{"compound": "TiS2", "space_group": "P-3m1", "system": "-3% biaxial strain in the (0001) plane", "expt.": "unstrained TiS2 (CdI2 type, P-3m1): density = 3.242 g/cm³ (single crystal, measured density); unstrained TiS2 (P-3m1): a = 3.41, c = 5.702 Å (298 K, powder X-ray diffraction)", "method": "PBE+D3(BJ)", "lattice constant a [Å]": 3.256, "lattice constant c [Å]": 5.580, "density [g/cm³]": 3.629, "mean distance to the nearest neighbour [Å]": 2.387, "shortest distance from S to its first shell of neighbours [Å]": 2.387, "longest distance from S to its first shell of neighbours [Å]": 2.387}
{"compound": "L12 Rh3Ti", "expt.": "volume = 13.96 Å³/atom (diffraction)", "method": "LDA", "volume [Å³/atom]": 13.4}
{"compound": "Cu2Mg", "space_group": "Fd-3m, #227", "system": "pressure: 15 GPa", "expt.": "Cu2Mg (Fd-3m) at ambient pressure: volume = 14.42 Å³/atom (diffraction)", "method": "EAM (force field)", "volume [Å³/atom]": 13.7}
{"compound": "fluorite-type SnO2", "space_group": "Fm-3m", "system": "on the lattice of ZrO2", "expt.": "unstrained SnO2 (rutile, P42/mnm): highest zone-centre phonon = 782 cm⁻¹ (single crystal, B2g)", "method": "vdW-DF-cx", "remark": "without LO-TO splitting", "highest zone-center phonon [cm-1]": 545}